monoclinic BaP<sub>3</sub> in C2/m by PET-OMat-S (machine-learned potential) → average volume per atom 25.4 Å³/atom
monoclinic SrNb<sub>2</sub>O<sub>6</sub> in C2/m, point defect N<sub>O</sub> (site 1 of 3), 1 out of 18 by HSE (remark: doubtful) → theoretical widest gap in the density of states around E<sub>F</sub> 2.158 eV [lab value: undoped SrNb2O6 (P21/c): band gap 4.18 eV (powder, UV-vis diffuse reflectance absorption edge)]
tetragonal RhGa<sub>4</sub> (001) surface in P-42<sub>1</sub>c, 9.7-Å-thick slab by SCAN (remark: doubtful: it includes the strain energy of another functional's geometry) → surface energy 1.12 J/m2
tetragonal PtNi<sub>5</sub>Ga<sub>2</sub> in I4/mmm, point defect Co<sub>Pt</sub>, 1 out of 4 by r²SCAN → substitution energy 0.70 eV
trigonal Pt<sub>3</sub>Pd<sub>2</sub>Zn<sub>4</sub> in P-3m1 by GGA-PBEsol → second-order elastic constant C<sub>33</sub> 302.1 GPa, second-order elastic constant C<sub>44</sub> 52.70 GPa, VRH Poisson's ratio 0.373, longitudinal sound speed in the polycrystalline material 4.347 km s⁻¹, polycrystalline transverse sound velocity 1.956 km s⁻¹, θ<sub>D</sub>^el 272.4 K
hexagonal TiAg<sub>2</sub> in P6/mmm by EAM (force field) → shear modulus (VRH average) 31.45 GPa, VRH Young's modulus 86.54 GPa, second-order elastic constant C<sub>11</sub> 174.0 GPa, second-order elastic constant C<sub>12</sub> 101.0 GPa, second-order elastic constant C<sub>13</sub> 66.48 GPa, second-order elastic constant C<sub>33</sub> 230.5 GPa
orthorhombic CaAg<sub>2</sub>Ga in Pnma by r²SCAN → theoretical bandgap 0.00 eV
monoclinic In<sub>8</sub>Te<sub>3</sub>Se<sub>2</sub>S<sub>3</sub> in Cm, neutral point defect In<sub>Te</sub> (site 1 of 3), 48-atom cell, chemical potentials of the pure elements by optB88-vdW (remark: doubtful: it includes the strain energy of another functional's geometry) → formation energy 0.51 eV
monoclinic Sc<sub>5</sub>GeS<sub>5</sub> (100) surface in C2/m, 11.0-Å-thick slab by PET-OMat-S (machine-learned potential) → surface energy 1.39 J/m2
Rb2NaP in P63/mmc, (10-10) surface, 9.1 Å film by HSE → theoretical bandgap 0.29 eV
MnFeAl4 in P4/mmm by WC → magnetic moment per atom 0.16 μB/atom
trigonal K<sub>6</sub>O<sub>2</sub>Se (11-20) surface in P-31m, 13.8-Å-thick slab by HSE → theoretical bandgap 1.77 eV
monoclinic Pb<sub>5</sub>S<sub>2</sub>Se<sub>3</sub> in C2/m, neutral point defect V<sub>Pb</sub> (next to 3 S and 3 Se), 30-atom host supercell by HSE → theoretical widest gap in the density of states around E<sub>F</sub> 1.002 eV, theoretical energy gap between occupied and unoccupied states 0.000 eV
monoclinic Ti<sub>2</sub>MnSeS<sub>5</sub> in Cm by r²SCAN+rVV10 → density 3.690 g/cm³, avg. NN distance r<sub>NN</sub> 2.380 angstrom, a 12.91 angstrom, b-axis lattice constant 3.423 angstrom, lattice parameter c 8.354 angstrom, ∠(a, c) of the conventional cell 108.1 deg
PdSnSe3 in P21/m by HSE12s → density of electronic states g(E) within roughly 0.2 eV on either side of the Fermi level 0.311 states/eV per atom
rhombohedral ZrS<sub>2</sub> in R-3m, 2D form, 3-layer by vdW-DF3-opt1 → conduction band minimum below the vacuum level 5.69 eV
MgHgS2 in R-3m, (11-20) surface, 5.9 Å film by WC → conduction band minimum below the vacuum level 3.46 eV
PtPd2Ag6 in C2/m, (100) surface, 12.7 Å film by r²SCAN → electron work function 4.27 eV
monoclinic Hg<sub>4</sub>Zn<sub>2</sub>Se<sub>3</sub>Te<sub>3</sub> in Cm by HSE → theoretical bandgap 0.00 eV
BaIrIn2 in R3m by DFT-LDA (remark: doubtful: it includes the strain energy of another functional's geometry) → formation energy -0.26 eV/atom
tetragonal Mn<sub>2</sub>FeAl<sub>3</sub> (110) surface in P4/mmm, 6.0-Å-thick slab by vdW-DF → electron work function 4.54 eV
rhombohedral Mg<sub>2</sub>NiPdO<sub>6</sub> in R3 by GGA-PBEsol → formation energy -1.52 eV/atom
1T-NbSe<sub>2</sub>, point defect Zn<sub>Nb</sub>, 1 out of 9 by PET-OMat-S (machine-learned potential) (remark: doubtful: it includes the strain energy of another functional's geometry) → substitution energy 2.39 eV
orthorhombic Lu<sub>3</sub>ScCS<sub>3</sub> in Amm2 by GGA-PBEsol → theoretical bandgap 0.00 eV
CrI3 in R-3, sheet, 1 layer by HSE06+D3(BJ) → theoretical bandgap 1.94 eV [lab value: CrI3 (R-3): optical gap 1.51 eV (film, 2 layers, 10 K, transmission absorption spectroscopy)]
Bi<sub>2</sub>Sb<sub>2</sub>S<sub>3</sub>Te<sub>3</sub>, 2D form by GGA-PBEsol → ionisation energy 5.08 eV
chalcopyrite CuAlS<sub>2</sub>, point defect Hg<sub>Cu</sub>, 6.25% Hg substitution by r²SCAN → net magnetic moment of the simulation cell (spin only) 1 μ_B, maximum site-projected spin moment 0.274 μ_B
hexagonal Sc<sub>3</sub>Cu<sub>3</sub>SiGe<sub>2</sub> (10-10) surface in P-62m, 5.6-Å-thick slab by HSE → electron work function 3.27 eV
cubic Cr<sub>4</sub>SnS<sub>8</sub> in F-43m by PET-OMat-S (machine-learned potential) → average volume per atom 20.1 Å³/atom
tetragonal HfPdZn<sub>4</sub> in P4/mmm by r²SCAN+SOC (remark: doubtful: it includes the strain energy of another functional's geometry) → formation energy -0.28 eV/atom
tetragonal Ir<sub>3</sub>Rh in P4/mmm by r²SCAN → a 2.710 angstrom, lattice parameter c 7.670 angstrom
orthorhombic CdHg<sub>3</sub>ZnTe<sub>5</sub> in Imm2 by HSE → average volume per atom 34.0 Å³/atom